| compound | symmetry | functional | remark | result | measured |
|---|---|---|---|---|---|
| Li2NiCoO4 | P2/m | r2SCAN | the magnetic order is undecided | largest local moment 0.93 μ_B; saturation magnetic polarisation J$_s$ 0.18 T; spin polarization ratio at the Fermi energy (absolute value) 100 %; min(E$_{non}$-FM) − E$_{FM}$ 2 meV per magnetic atom | - |
| W$_2$FeN$_5$ | No. 20 | r2SCAN | - | largest local moment 3.33 μ_B; saturation magnetic polarisation J$_s$ 0.00 T; min(E$_{non}$-FM) − E$_{FM}$ -441 meV per magnetic atom | - |
| FeCo2Ni2Al3 | Pn-3m | r2SCAN | - | largest local moment 3.14 μ_B; saturation magnetic polarisation J$_s$ 0.86 T; spin polarization ratio at the Fermi energy (absolute value) 38 %; min(E$_{non}$-FM) − E$_{FM}$ 71 meV per magnetic atom | - |
| AgF$_2$ | No. 88 | r2SCAN | - | largest local moment 0.52 μ_B; saturation magnetic polarisation J$_s$ 0.00 T; min(E$_{non}$-FM) − E$_{FM}$ -13 meV per magnetic atom | AgF2 (Pbca): ordered moment = 0.7 μB (powder, for Ag, neutron diffraction) |
| MnCuK$_2$F$_6$ | No. 139 | r2SCAN | - | largest local moment 3.92 μ_B; saturation magnetic polarisation J$_s$ 0.34 T; min(E$_{non}$-FM) − E$_{FM}$ 71 meV per magnetic atom | - |
| Cr$_3$TeCl$_7$ | No. 156 | r2SCAN+rVV10 | - | largest local moment 2.82 μ_B; saturation magnetic polarisation J$_s$ 0.00 T; min(E$_{non}$-FM) − E$_{FM}$ -4.2 meV per magnetic atom | - |
| CrVO$_5$P | No. 15 | PBE | - | largest local moment 2.28 μ_B; saturation magnetic polarisation J$_s$ 0.00 T; min(E$_{non}$-FM) − E$_{FM}$ -167.5 meV per magnetic atom | - |
| TiNaF$_3$ | No. 70 | r2SCAN+U | - | largest local moment 1.39 μ_B; saturation magnetic polarisation J$_s$ 0.00 T; min(E$_{non}$-FM) − E$_{FM}$ -25 meV per magnetic atom | - |
| RuMoBr6 | P42/m | r2SCAN+rVV10 | the magnetic order is undecided | largest local moment 1.75 μ_B; saturation magnetic polarisation J$_s$ 0.10 T; spin polarization ratio at the Fermi energy (absolute value) 100 %; min(E$_{non}$-FM) − E$_{FM}$ 2.7 meV per magnetic atom | - |
| LiLa2MoO6 | P21/c | r2SCAN+U | - | largest local moment 0.51 μ_B; saturation magnetic polarisation J$_s$ 0.09 T; min(E$_{non}$-FM) − E$_{FM}$ 1 meV per magnetic atom | - |
| AuGd$_3$O$_4$F$_2$ | No. 2 | r2SCAN | - | largest local moment 6.86 μ_B; saturation magnetic polarisation J$_s$ 0.00 T; min(E$_{non}$-FM) − E$_{FM}$ -2.6 meV per magnetic atom | - |
| Fe$_2$K$_2$Rb$_3$F$_9$ | No. 15 | r2SCAN+U | - | largest local moment 3.45 μ_B; saturation magnetic polarisation J$_s$ 0.00 T; min(E$_{non}$-FM) − E$_{FM}$ -29 meV per magnetic atom | - |
| VFe$_2$AgO$_6$ | No. 24 | PBE | - | largest local moment 3.14 μ_B; saturation magnetic polarisation J$_s$ 0.00 T; min(E$_{non}$-FM) − E$_{FM}$ -532 meV per magnetic atom | - |
| Pt$_2$ScGd | No. 62 | r2SCAN | - | largest local moment 7.07 μ_B; saturation magnetic polarisation J$_s$ 1.02 T; spin polarization ratio at the Fermi energy (absolute value) 8 %; min(E$_{non}$-FM) − E$_{FM}$ 4 meV per magnetic atom | - |
| Rh2O3(II)-type Fe2O3 | Pbcn | HSE06 | - | largest local moment 3.94 μ_B; saturation magnetic polarisation J$_s$ 0.00 T; min(E$_{non}$-FM) − E$_{FM}$ -206 meV per magnetic atom | Fe2O3 (hematite, R-3c): ordered moment = 4.9 μB (for Fe, bulk); Fe2O3 (γ (maghemite, defect spinel), Fd-3m): saturation magnetisation = 0.511 T |
| Ti$_2$CoS$_4$ | No. 227 | r2SCAN | - | largest local moment 2.10 μ_B; saturation magnetic polarisation J$_s$ 0.09 T; spin polarization ratio at the Fermi energy (absolute value) 97 %; min(E$_{non}$-FM) − E$_{FM}$ 34 meV per magnetic atom | - |
| NiSO$_4$·H$_2$O | No. 15 | r2SCAN+U | - | largest local moment 1.73 μ_B; saturation magnetic polarisation J$_s$ 0.00 T; min(E$_{non}$-FM) − E$_{FM}$ -3 meV per magnetic atom | - |
| Cu$_3$Tl$_2$O$_4$ | No. 12 | r2SCAN+rVV10 | - | largest local moment 0.61 μ_B; saturation magnetic polarisation J$_s$ 0.00 T; min(E$_{non}$-FM) − E$_{FM}$ -41 meV per magnetic atom | - |
| RuSnF$_8$ | No. 123 | r2SCAN | - | largest local moment 1.62 μ_B; saturation magnetic polarisation J$_s$ 0.26 T; spin polarization ratio at the Fermi energy (absolute value) 53 %; min(E$_{non}$-FM) − E$_{FM}$ 0.0 meV per magnetic atom | - |
| CePtSi2 | P4/nmm | r2SCAN | - | largest local moment 0.79 μ_B; saturation magnetic polarisation J$_s$ 0.00 T; spin polarization ratio at the Fermi energy (absolute value) 0.0 %; min(E$_{non}$-FM) − E$_{FM}$ -30 meV per magnetic atom | CePtSi2 (CeNiGe2-type orthorhombic, Cmcm): ordered moment = 0.45 μB (powder, for Ce, 0.3 K, neutron diffraction) |
| KVBr3 | P21/c | r2SCAN | - | largest local moment 2.51 μ_B; saturation magnetic polarisation J$_s$ 0.00 T; min(E$_{non}$-FM) − E$_{FM}$ -96 meV per magnetic atom | - |
| MnLi$_2$TeSe | No. 160 | r2SCAN | - | largest local moment 4.34 μ_B; saturation magnetic polarisation J$_s$ 0.00 T; min(E$_{non}$-FM) − E$_{FM}$ -48 meV per magnetic atom | - |
| NdCo2Ge2 | I4/mmm | r2SCAN | 4f moments left out | largest local moment 1.09 μ_B; saturation magnetic polarisation J$_s$ 0.00 T; spin polarization ratio at the Fermi energy (absolute value) 0.0 %; min(E$_{non}$-FM) − E$_{FM}$ -63 meV per magnetic atom | - |
| RuHgBr$_2$F$_4$ | No. 12 | r2SCAN+rVV10 | - | largest local moment 1.14 μ_B; saturation magnetic polarisation J$_s$ 0.00 T; min(E$_{non}$-FM) − E$_{FM}$ -4 meV per magnetic atom | - |
| ZnMnBaAs$_2$ | No. 119 | r2SCAN | - | largest local moment 3.96 μ_B; saturation magnetic polarisation J$_s$ 0.00 T; min(E$_{non}$-FM) − E$_{FM}$ -200 meV per magnetic atom | - |
| MnF$_3$ | No. 221 | PBE | - | largest local moment 3.33 μ_B; saturation magnetic polarisation J$_s$ 0.81 T; spin polarization ratio at the Fermi energy (absolute value) 100 %; min(E$_{non}$-FM) − E$_{FM}$ 77 meV per magnetic atom | MnF3 (monoclinic, C2/c): ordered moment = 4 μB (for Mn, neutron diffraction) |
| MnNaOF | No. 156 | r2SCAN+U | - | largest local moment 3.99 μ_B; saturation magnetic polarisation J$_s$ 0.00 T; min(E$_{non}$-FM) − E$_{FM}$ -122 meV per magnetic atom | - |
| Mn$_2$Ca$_5$O$_8$ | No. 71 | r2SCAN | - | largest local moment 4.28 μ_B; saturation magnetic polarisation J$_s$ 0.00 T; min(E$_{non}$-FM) − E$_{FM}$ -3 meV per magnetic atom | - |
| Fe$_2$Nd$_5$O$_{12}$ | No. 5 | r2SCAN+U | 4f moments left out; the magnetic order is undecided | largest local moment 3.29 μ_B; saturation magnetic polarisation J$_s$ 0.30 T; min(E$_{non}$-FM) − E$_{FM}$ 0.0 meV per magnetic atom | - |
| SnRhNiMn | No. 216 | PBE | - | largest local moment 3.67 μ_B; saturation magnetic polarisation J$_s$ 0.85 T; spin polarization ratio at the Fermi energy (absolute value) 35 %; min(E$_{non}$-FM) − E$_{FM}$ 21 meV per magnetic atom | SnRhNiMn (L2_1 Heusler, Fm-3m): saturation moment per atom = 1.01 μB |
| double perovskite MoFeBa$_2$O$_6$ | No. 225 | PBE | - | largest local moment 3.55 μ_B; saturation magnetic polarisation J$_s$ 0.35 T; spin polarization ratio at the Fermi energy (absolute value) 100 %; min(E$_{non}$-FM) − E$_{FM}$ 80 meV per magnetic atom | ordered moment = 4.1 μB (for Fe, give or take 0.1, at 10 K, by neutron diffraction, on a powder), saturation moment per atom = 0.372 μB (polycrystal, 10 K, SQUID magnetometry) |
| VCoO$_3$ | No. 9 | r2SCAN+U | - | largest local moment 2.53 μ_B; saturation magnetic polarisation J$_s$ 0.00 T; min(E$_{non}$-FM) − E$_{FM}$ -12 meV per magnetic atom | - |